Computed values

| formula | space group | case | observed | method | result |
|---|---|---|---|---|---|
| alpha-silicon nitride | - | neutral Si vacancy (site 2 of 2), 28-atom cell | undoped Si3N4 (P31c): optical gap 5.6 eV (powder, diffuse reflectance edge) | DFT (LDA) | theoretical largest energy gap near the Fermi level 3.479 eV; theoretical energy gap between occupied and unoccupied states 0.000 eV |
| wurtzite aluminum antimonide | P63mc | - | AlSb (phase not stated): band gap 1.6 eV (indirect, conduction minimum near X) | mBJ | theoretical largest energy gap near the Fermi level 1.477 eV; theoretical energy gap between occupied and unoccupied states 1.477 eV |
| Li2NbSbO6 | R3 | neutral Nb vacancy, 40-atom cell | - | HSE06@PBE | theoretical largest energy gap near the Fermi level 2.104 eV; theoretical energy gap between occupied and unoccupied states 0.662 eV; total spin magnetic moment of the cell 5 μB; largest atomic spin magnetic moment 0.402 μB |
| MgCdZn2O4 | P3m1 | neutral Mg antisite on the Zn site (site 2 of 2), 32-atom cell | - | DFT-PBEsol | theoretical largest energy gap near the Fermi level 0.524 eV; theoretical energy gap between occupied and unoccupied states 0.524 eV |
| SnGeSi2O8 | C2 | - | - | PBE0@PBE | theoretical largest energy gap near the Fermi level 6.074 eV; theoretical energy gap between occupied and unoccupied states 6.074 eV |
| GeBi2Te4 | - | neutral Te vacancy (next to 3 Bi) in a sheet, 28-atom cell | - | HSE06@PBE | theoretical largest energy gap near the Fermi level 0.538 eV; theoretical energy gap between occupied and unoccupied states 0.538 eV |
| beta-lithium antimonide | - | Pb-for-Li substitution (next to 8 Li), 16.7% Pb | undoped Li3Sb (β, Fm-3m): band gap 1.25 eV | DFT-PBE | theoretical largest energy gap near the Fermi level 0.290 eV; theoretical energy gap between occupied and unoccupied states 0.000 eV |
| Ga3AlAs4 | Amm2 | neutral Ga vacancy (site 1 of 2), 32-atom cell | Ga0.75Al0.25As (alloy, F-43m): band gap 1.81 eV (film, 300 K, direct, reflectivity) | DFT (LDA) | theoretical largest energy gap near the Fermi level 0.369 eV; theoretical energy gap between occupied and unoccupied states 0.000 eV |